Q: What does DFT (LDA) give for the gallium aluminum antimonide Ga6AlSb7 (Imm2, No. 44)?
A: The hole mass (harmonic mean over directions) is 0.050 m_e.

Task: estimate the DFT-PBEsol result for ScY (R-3m).
Answer: calculated band gap 0.00 eV

Task: estimate the DFT-r2SCAN result for the lead tin sulfide Pb4SnS5 (Immm, No. 71) (+2.25% shear deformation between [100] and [001]).
Answer: energy relative to the unstrained cell 2.536 meV/atom and shear stress 1.376 GPa

Task: estimate the DFT-PBEsol result for CrS2 (Fd-3m) (+3% biaxial strain in the (001) plane).
Answer: volume 17.2 Å³ per atom

Q: What does DFT-PBEsol give for CaGa2Se4 (calcium selenogallate) (I-4, No. 82)?
A: The bulk modulus is 29 GPa.

Q: What does PBE+rVV10L give for Al (Fm-3m)?
A: The volume is 16.4 Å³ per atom.
When it is measured, the volume is 16.41 Å³/atom (diffraction).

Q: What does GFN1-xTB (tight binding) give for In3Ga2PAs4 (R3m, No. 160)?
A: The volume is 25.4 Å³ per atom.

Task: estimate the DFT-PBEsol result for LaVO3 (lanthanum vanadium trioxide) (Pm-3m, No. 221) (same cell size and shape as NdVO3) (remark: doubtful).
Answer: spin polarisation near the Fermi level 20.16 % and largest spin moment on one atom 0.448 μB
Measurements on unstrained LaVO3 (distorted perovskite, Pnma) find an ordered moment of 1.3 μB (for V, neutron scattering).

Q: What does DFT (LDA) give for intermetallic CoTi (Pm-3m, No. 221) (same cell size and shape as CoGa)?
A: The density of states within about 0.2 eV of the Fermi level is 1.159 states/eV per atom, the mean Fermi velocity is 3.698 10⁵ m/s and the largest spin moment on one atom is 0.000 μB.

Q: What does DFT-PBEsol give for Mg3P2 (P-3m1)?
A: The lowest optical phonon at the zone centre (negative if imaginary) is 162.3 cm⁻¹, the mean electronic relative permittivity is 9.302 and the long-wavelength refractive index (mean over directions) is 3.050.

Task: estimate the DFT-PBE result for YAlO3 (yttrium monoaluminate) (Imma, No. 74) (ε = +1.5% along [001], all other strain components zero).
Answer: electron effective mass 0.82 electron masses

Task: estimate the DFT-PBE result for the indium lead silicide InPbSi (P63/mmc, No. 194).
Answer: volume 25.2 Å³ per atom